DFT results

| Crystal | Space group | System | Theory | Bulk modulus B_0 [GPa] | measured |
|---|---|---|---|---|---|
| NaAl11O17 | P63/mmc | - | MS2 | 165 | bulk modulus = 150 GPa (β-Al2O3) |
| cubic RbBH4 | F-43m | - | revPBE | 9 | RbBH4 (Fm-3m): bulk modulus = 14.5 GPa |
| stolzite (PbWO4) | - | - | AM05 | 68 | bulk modulus = 67 GPa |
| marcasite-type FeSe2 | Pnnm | - | vdW-DF3-opt2 | 128 | bulk modulus = 114.1 GPa (marcasite type (ferroselite), single crystal, 298 K, third-order Birch-Murnaghan fit, pressure derivative fixed at 4.6, X-ray diffraction under pressure) |
| sillenite-type Bi12SiO20 | - | - | r²SCANh | 65 | bulk modulus = 63 GPa (powder, synchrotron X-ray diffraction under pressure) |
| body-centered cubic K | - | - | BEEF-vdW | 4 | bulk modulus = 3.2 GPa (300 K) |
| MnP-type CrAs | - | - | optB88-vdW | 85 | - |
| rutile ZnF2 | P42/mnm | - | RPBE | 78 | bulk modulus = 109.57 GPa (rutile, 298 K, isothermal, Hill average of single-crystal constants, ultrasonic pulse) |
| LaPO4 | P2_1/c | - | r²SCANh | 118 | bulk modulus = 117 GPa (polycrystal) |
| scheelite-type BaMoO4 | I41/a | - | PBE0 | 60 | bulk modulus = 56 GPa (scheelite, high-pressure synchrotron powder X-ray diffraction) |
| η′-Cu6Sn5 | - | - | r²SCAN+D4 | 98 | bulk modulus = 84.4 GPa (ultrasonic pulse-echo) |
| α-Al2O3 | R-3c | - | MS2 | 256 | bulk modulus = 257 GPa (corundum, isothermal) |
| ZnSO4·7H2O | P2_12_12_1 | - | LAK | 29 | - |
| B6O | R-3m | - | HSE06+D3 | 247 | bulk modulus = 230 GPa (polycrystal) |
| B1 PbSe | - | - | r2SCAN meta-GGA | 52 | bulk modulus = 48.5 GPa |
| alpha-As2Te3 | C2/m | - | MS2, Reuss's bound, as under hydrostatic pressure | 19 | bulk modulus = 24 GPa (powder, high-pressure X-ray diffraction) |
| TlSe-type TlInSe2 | - | - | PBE+D3 | 29 | - |
| ZnGa2O4 spinel | - | - | PBEsol, Reuss's bound at 300 K, on the crystal relaxed again in that | 180 | bulk modulus = 233 GPa (spinel) |
| Ca4LaO(BO3)3 | Cm | - | BLYP | 88 | - |
| calcite (CaCO3) | - | - | revPBE, Reuss's bound, as under hydrostatic pressure | 64 | bulk modulus = 76.8 GPa (calcite, isotropic polycrystalline average) |
| rocksalt ZrC | - | - | MS2 | 233 | bulk modulus = 223 GPa (rock salt, single crystal, from measured single-crystal elastic constants) |
| greenockite (CdS) | - | - | r2SCAN meta-GGA | 60 | bulk modulus = 62 GPa |
| rocksalt BaS | Fm-3m | on the r2SCAN+rVV10 structure | RPA | 48 | bulk modulus = 55.6 GPa |
| zincblende BP | F-43m | - | HSE06+D3 | 182 | bulk modulus = 172 GPa |